First-principles data

BLYP gives cubic SrF2 (space group Fm-3m) a polycrystalline shear modulus in the Voigt-Reuss-Hill approximation of 32.44 GPa, a VRH-averaged elastic modulus E of 83.91 GPa, a stiffness matrix element C11 of 118.5 GPa, a stiffness matrix element C12 of 42.17 GPa and a stiffness matrix element C44 of 29.11 GPa. Experiment gives SrF2 (Fm-3m) a shear modulus of 35 GPa (298 K, ultrasonic pulse superposition), a Young's modulus of 85 GPa (single crystal), a C11 of 124 GPa, a C12 of 44.6 GPa (single crystal, 298 K, adiabatic) and a C44 of 30.4 GPa (single crystal).
PET-OMat-S (machine-learned potential) predicts that bcc Rb has a polycrystalline shear modulus in the Voigt-Reuss-Hill approximation of 0.55 GPa, a VRH-averaged elastic modulus E of 1.58 GPa, a stiffness matrix element C11 of 4.23 GPa, a stiffness matrix element C12 of 3.82 GPa, a stiffness matrix element C44 of 1.05 GPa and a Poisson's ratio (Hill) of 0.433. Experiment gives Rb (Im-3m) a shear modulus of 0.912 GPa (bcc (A2)), a Young's modulus of 2.34 GPa, a C11 of 3.42 GPa (6 K), a C12 of 2.44 GPa (single crystal, 298 K), a C44 of 1.71 GPa (cubic, single crystal, 170 K) and a Poisson's ratio of 0.29 (bcc).
rigid-ion Morse (force field) gives ZrGe₂SiO₈ (space group Pmmm) a polycrystalline shear modulus in the Voigt-Reuss-Hill approximation of 129.1 GPa and a VRH-averaged elastic modulus E of 336.3 GPa.
SevenNet-0 (machine-learned potential) gives CuAgLiTe₂ (space group C2/m) (remark: doubtful: it relaxed to a cell whose proportions differ from the given one's by over 8%) a polycrystalline shear modulus in the Voigt-Reuss-Hill approximation of 13.07 GPa and a VRH-averaged elastic modulus E of 34.91 GPa.